Ti2AlN in P63/mmc, Zn substituting for Al, 12.5% Zn by GGA-PBE → density of states within about 0.4 eV of the Fermi level 0.453 states/eV per atom
HfS3SeSn in Cm, free-standing 2D crystal, thickness 1 layer by MACE-MPA-0 (machine-learned potential) (remark: doubtful: it includes the strain energy of another functional's geometry) → formation energy -0.91 eV per atom
SnAu2Ag4In5 in Cm by PET-MAD-S 1.6 (machine-learned potential) (remark: doubtful: it relaxed to a cell whose proportions differ from the given one's by over 8%) → highest zone-centre vibration of the computed cell 167.8 cm⁻¹
CsCl-type HgLi in Pm-3m, lead on the mercury site, 1 of 16 replaced by SCAN (remark: doubtful: it includes the strain energy of another functional's geometry) → substitution energy 0.11 eV
ordered Cs0.5K0.5Br (11-20) surface in R-3m, film thickness 9.9 Å by HSE06@PBE → calculated smallest direct gap 4.880 eV
ordered Sn0.25Si0.75O2 in C2/m by GW (G0W0@PBE) → calculated band gap 5.72 eV
Si4TiV (110) surface in F222, film thickness 6.1 Å by DFT-LDA → density of states within about 0.2 eV of the Fermi level 0.848 states/eV per atom
GaInO3 in R-3 by GGA-PBE → volume 11.6 Å³ per atom [lab value: GaInO3 (P63/mmc): volume 11.42 Å³/atom (diffraction)]